GFN1-xTB (tight binding) run on ordered Sn0.125Ge0.25Si0.625 [No. 156], 6 GPa finished: DOS within ~0.2 eV of E_F = 0.127 states/eV per atom
GGA-PBEsol run on Pt2Si [No. 139], +1.2% uniaxial strain parallel to [100] finished: DOS within ~0.2 eV of E_F = 0.257 states/eV per atom, average electron speed at the Fermi level = 10.22 10⁵ m/s, E(ε) − E(0) = 0.956 meV atom⁻¹, uniaxial tensile stress (negative in compression) = 1.805 GPa
GGA-PBEsol run on NbHfN2 [No. 187] finished: DOS within ~0.2 eV of E_F = 0.337 states/eV per atom, average electron speed at the Fermi level = 4.705 10⁵ m/s, G_Hill = 174.5 GPa, VRH-averaged elastic modulus E = 439.8 GPa, C11 = 559.1 GPa, C12 = 190.1 GPa
AM05 run on MoTaN2 [No. 44] finished: DOS within ~0.2 eV of E_F = 0.348 states/eV per atom, average electron speed at the Fermi level = 5.014 10⁵ m/s
SCAN run on Nb2Zr2HfC2N3 [No. 44], +2.4% uniaxial strain parallel to [100] finished: DOS within ~0.2 eV of E_F = 0.312 states/eV per atom
PBE+SOC run on SnZrSe4 [No. 115], 4 GPa finished: DOS within ~0.2 eV of E_F = 0.188 states/eV per atom
GGA-PBEsol run on FeO [Fm-3m], +0.5% biaxial strain in the (001) plane finished: DOS within ~0.2 eV of E_F = 0.655 states/eV per atom, average electron speed at the Fermi level = 3.128 10⁵ m/s, spin polarization near the Fermi level = -93.79 %, maximum local spin moment = 3.604 Bohr magnetons, E(ε) − E(0) = 0.416 meV atom⁻¹, ⟨σ_∥⟩ (tension positive) = 1.487 GPa [lab value: FeO (Fm-3m): ordered moment 4.03 μB (for Fe, for the composition Fe₀.₉₉O, at 8 K, by neutron diffraction, on a powder)]
optB86b-vdW run on HfZr2Nb2N5 [R3m], -0.8% biaxial strain in the (0001) plane finished: DOS within ~0.2 eV of E_F = 0.348 states/eV per atom
rSCAN run on hcp Fe [No. 194] (remark: doubtful) finished: DOS within ~0.2 eV of E_F = 1.206 states/eV per atom, average electron speed at the Fermi level = 3.728 10⁵ m/s
revPBE run on NbWTe4, sheet, +3% uniaxial strain along a shortest lattice vector, other dimensions held (remark: doubtful: the average over energy may be far from the value at the Fermi level itself, and can even change the other way) finished: DOS within ~0.2 eV of E_F = 0.663 states/eV per atom
revPBE run on Pb2BiNbO6 [P4/mmm] finished: DOS within ~0.2 eV of E_F = 0.219 states/eV per atom
rev-vdW-DF2 run on β-tin Ge finished: DOS within ~0.2 eV of E_F = 0.431 states/eV per atom, average electron speed at the Fermi level = 12.64 10⁵ m/s
r²SCAN run on ordered Sn0.3Si0.7 [No. 119] finished: DOS within ~0.2 eV of E_F = 0.116 states/eV per atom
rev-vdW-DF2 run on WVN [No. 8] finished: DOS within ~0.2 eV of E_F = 0.749 states/eV per atom
GGA-PBE run on SnHfSe4 [No. 10], 4 GPa finished: DOS within ~0.2 eV of E_F = 0.192 states/eV per atom
r²SCAN+rVV10 run on Al2Cu3Ni3 [No. 160], 3 GPa finished: DOS within ~0.2 eV of E_F = 0.482 states/eV per atom